Computed values

Hf2P (No. 189), lattice parameters set to Ti2P values by DFT-PBEsol → mean nearest-neighbour distance 2.501 Å, average first-shell bond length around the Hf site 2.684 Å
ordered Mg0.5Zn0.5Se (No. 160), P = 4.5 GPa by DFT-PBE → hole effective mass m_h* harmonically averaged over directions 0.328 m_e
Sn2VS5Se (No. 156), under uniaxial strain of -2.4% in the [1-100] direction by r2SCAN+rVV10 → DOS near E_F (about ±0.2 eV) 0.176 states/eV per atom, spin polarization near the Fermi level 79.02 %, largest local magnetic moment (spin contribution) 1.380 μB
HgB2TiO6 (No. 148) by DFT-PBEsol → a-axis length 4.844 Å, cell length c 15.35 Å, ρ 5.848 g cm⁻³, mean nearest-neighbour distance 1.538 Å, minimum first-shell distance around B 1.379 Å, d_max from B to its first coordination shell 1.379 Å
SnGeSiN4 (P21/m), -3% biaxial strain in the (001) plane by DFT (LDA) → calculated energy gap 1.91 eV
cadmium metastannate (No. 155) by MACE-MPA-0 (machine-learned potential) (remark: without LO-TO splitting) → highest Γ-point phonon frequency 600 1/cm
VMgPCl (No. 123), biaxial ε_∥ = -0.75%, (001) plane by DFT-PBE → calculated energy gap 0.00 eV
A15 Ta3Au (Pm-3n) by DFT-PBEsol → mean atomic volume 17.3 Å^3/atom [observed: volume = 17.78 Å³/atom (diffraction)]
MgI2O6 (No. 143) by PET-OMAD-S+D3(BJ) (machine-learned potential) (remark: doubtful: it relaxed to a cell whose proportions differ from the given one's by over 8%) → mean atomic volume 12.7 Å^3/atom
Mn6LuNaO8 (No. 146) by PBE+U → largest local magnetic moment (spin contribution) 4.540 μB
AgNaCl2 (No. 156) by PET-MAD-S 1.6 (machine-learned potential) → mean atomic volume 21.8 Å^3/atom
MgZnAl4O8 (F-43m) by SevenNet-l3i5 (machine-learned potential) (remark: without LO-TO splitting) → highest Γ-point phonon frequency 739 1/cm